Simulation summary

MACE-MPA-0 (machine-learned potential) predicts that AuCu3As2 (space group P-4m2) has a volume per atom of 15.7 Å³ per atom.
PBEsol gives Fe5CoNi2B8 (space group Pm) (+2% uniaxial strain along [100]) a volume per atom of 7.7 Å³ per atom.
HSE06@PBE predicts that RbAgGeF6 (space group P3m1) (+0.8% uniaxial strain along [0001]) has a calculated lowest direct bandgap of 5.082 eV.
PBE+D3(BJ) predicts that AuAlOSe (space group Pmm2) has a formation energy of -0.84 eV per atom.
PET-OMat-S (machine-learned potential) gives Ir2Ni (space group P-3m1) a volume per atom of 13.5 Å³ per atom.
PBEsol gives an atomically thin sheet of vanadium ditelluride a net magnetization of 0.10 μB per atom.
PBE gives a sheet of HfTiSe3Te (remark: doubtful) a DOS within ~0.2 eV of E_F of 0.259 states/eV per atom.
PBE+D3(BJ) gives In4TeSeS2 (space group P3m1) a minimum optical phonon frequency ω_min at the Γ point (imaginary modes negative) of 16.71 cm^-1.
GW (G₀W₀@PBE) gives Cs4Br3Cl (space group Im-3m) a calculated electronic band gap of 7.07 eV.
PET-OMAD-S (machine-learned potential) gives Hf2Zr3VN6 (space group P3m1) an elastic tensor component C44 of 111.9 GPa, a Hill-averaged Poisson ratio of 0.271, a longitudinal sound velocity v_l (polycrystalline) of 6.670 km/s, a v_t (polycrystal) of 3.738 km/s and a Debye temperature from elastic wave velocities of 556.3 K.
PET-MAD-S 1.6 (machine-learned potential) gives wurtzite gallium arsenide (at 2 GPa) a volume per atom of 22.2 Å³ per atom. As measured, GaAs (F-43m) at ambient pressure has a volume of 22.59 Å³/atom (diffraction).
PBE+U predicts that CaTb2FeO5 (space group I4/mcm) has a formation energy of -3.09 eV per atom.
r2SCAN gives Cd2Sn2S3Te (space group Pmmm) a formation energy of -0.45 eV per atom.
PBE predicts that InAlSb2 (space group R3m) has a bulk modulus K of 42 GPa.
GW (G₀W₀@PBE) predicts that calcium oxide has a calculated electronic band gap of 5.94 eV. In the lab, it shows a band gap of 6.9 eV (direct, from optical data).
PBEsol gives LaMnZn2 (space group P4/mmm) (spins alternating (100) planes) a net magnetization of 0.00 μB per atom.